Experiment gives SiC (P63mc) a density of 3.2 g/cm³ (2H wurtzite, single crystal, X-ray density, X-ray diffraction) and a = 3.08, c = 5.05 Å (2H (wurtzite)). At the r²SCAN level, 2H-silicon carbide (space group P63mc, hexagonal) (started as wurtzite) shows a crystal density of 3.223 g/cm3, a mean nearest-neighbour (NN) spacing of 1.882 Å, a cell length a of 3.074 Å, a lattice parameter c of 5.047 Å and a shortest interatomic distance involving Si of 1.882 Å.

Measurements on Sc2O3 (D5_3, Ia-3) find a density of 3.89 g/cm³. At the PBE level, rhombohedral scandium oxide (space group R-3c, rhombohedral) shows a crystal density of 3.853 g/cm3, a mean nearest-neighbour (NN) spacing of 2.074 Å, a cell length a of 5.361 Å, a lattice parameter c of 14.33 Å and an average nearest-neighbor distance at the 6-coordinate Sc site of 2.143 Å.

In the lab, NdVO3 (Pm-3m) shows a = 3.89 Å (diffraction). In the lab, NdVO3 (perovskite, Pnma) shows a density of 6.868 g/cm³ (from unit-cell volume). According to PBEsol, cubic neodymium vanadium oxide (NdVO3) (space group Pm-3m, cubic) has a crystal density of 7.334 g/cm3, a mean nearest-neighbour (NN) spacing of 2.060 Å, a cell length a of 3.804 Å and an average nearest-neighbor distance at the 6-coordinate V site of 1.902 Å.

At the r2SCAN+D3(BJ) level, hexagonal germanium carbide (space group P63/mmc, hexagonal) shows a crystal density of 6.793 g/cm3, a mean nearest-neighbour (NN) spacing of 2.180 Å, a cell length a of 3.043 Å, a lattice parameter c of 5.162 Å and a shortest interatomic distance involving Ge of 2.180 Å.

At the r²SCAN level, inverse perovskite Ca3PbO (+2% uniaxial strain along [110]) shows a crystal density of 4.943 g/cm3, a mean nearest-neighbour (NN) spacing of 2.627 Å, a shortest O nearest-neighbour distance of 2.413 Å, a first-shell O bond distance (max.) of 2.445 Å and an avg. transverse strain εT of -0.303 %.

At the PBE level, orthorhombic vanadium chromium carbide (VCr3C4) (space group Pmmm, orthorhombic) shows a crystal density of 6.125 g/cm3, a mean nearest-neighbour (NN) spacing of 2.043 Å, a cell length a of 2.905 Å, a cell parameter along the b axis of 4.110 Å, a lattice parameter c of 5.790 Å and an average nearest-neighbor distance at the 6-coordinate C site of 2.052 Å.

According to r²SCAN, tetragonal ordered AgI0.5Br0.5 (space group P4/mmm, tetragonal) has a crystal density of 6.577 g/cm3, a mean nearest-neighbour (NN) spacing of 2.960 Å, a cell length a of 4.245 Å, a lattice parameter c of 5.920 Å and an average nearest-neighbor distance at the 6-coordinate Ag site of 2.988 Å.

At the PBEsol level, HgCdSe2 (space group P3m1) shows a crystal density of 6.834 g/cm3, a mean nearest-neighbour (NN) spacing of 2.645 Å, a cell length a of 4.327 Å, a lattice parameter c of 7.057 Å and an average nearest-neighbor distance at the 4-coordinate Cd site of 2.642 Å.

In experiments on CsCl (Fm-3m), the density is 3.23 g/cm³ (halite type, high-temperature phase) and a = 7.11 Å (β (B1, rock-salt), high-temperature phase, above 730 K). At the r²SCAN level, rock-salt cesium chloride (space group Fm-3m, cubic) shows a crystal density of 3.256 g/cm3, a mean nearest-neighbour (NN) spacing of 3.502 Å, a cell length a of 7.003 Å and an average nearest-neighbor distance at the 6-coordinate Cs site of 3.502 Å.

When GeS (amorphous) is measured, the density is 3.31 g/cm³. According to r²SCAN, rock-salt germanium monosulfide (space group Fm-3m, cubic) has a crystal density of 4.446 g/cm3, a mean nearest-neighbour (NN) spacing of 2.694 Å, a cell length a of 5.388 Å and an average nearest-neighbor distance at the 6-coordinate S site of 2.694 Å.

In the lab, GaN (hexagonal, P63mc) at ambient pressure shows a density of 6.1 g/cm³ (293 K). At the rVV10 level, orthorhombic gallium nitride (space group Fmm2, orthorhombic) (at 1.5 GPa) shows a crystal density of 5.095 g/cm3, a mean nearest-neighbour (NN) spacing of 1.868 Å and a shortest interatomic distance involving Ga of 1.868 Å.

At the LDA level, cubic intermetallic Pd2AuAg (space group Fm-3m, cubic) shows a crystal density of 14.05 g/cm3, a mean nearest-neighbour (NN) spacing of 2.709 Å, a cell length a of 6.255 Å and an average nearest-neighbor distance at the 8-coordinate Ag site of 2.709 Å.

In the lab, unstrained CdTe (zincblende, F-43m) shows a density of 5.87 g/cm³. According to PBE, zinc-blende cadmium telluride (space group F-43m, cubic) (-1.2% biaxial strain in the (001) plane) has a crystal density of 5.545 g/cm3, a mean nearest-neighbour (NN) spacing of 2.858 Å, a shortest Cd nearest-neighbour distance of 2.858 Å, a first-shell Cd bond distance (max.) of 2.858 Å and a strain perpendicular to the (001) plane of 1.537 %.

At the PBEsol level, GeBiAsTe4 (space group I-4m2) shows a crystal density of 6.959 g/cm3, a mean nearest-neighbour (NN) spacing of 2.930 Å, a cell length a of 5.967 Å, a lattice parameter c of 11.62 Å and an average nearest-neighbor distance at the 6-coordinate As site of 2.950 Å.

In experiments on SrTiO3 (Pm-3m), the density is 5.12 g/cm³ (tausonite, cubic perovskite) and a = 3.905 Å. According to r²SCAN, tausonite (strontium titanate) has a crystal density of 5.084 g/cm3, a mean nearest-neighbour (NN) spacing of 2.119 Å, a cell length a of 3.913 Å and an average nearest-neighbor distance at the 12-coordinate Sr site of 2.767 Å.

At the PBE+D3(BJ) level, hexagonal manganese niobium sulfide (MnNbS4) (space group P-6m2, hexagonal) (remark: not the ground state) shows a crystal density of 4.485 g/cm3, a mean nearest-neighbour (NN) spacing of 2.370 Å, a cell length a of 3.198 Å, a lattice parameter c of 11.54 Å and an average nearest-neighbor distance at the 6-coordinate Mn site of 2.296 Å.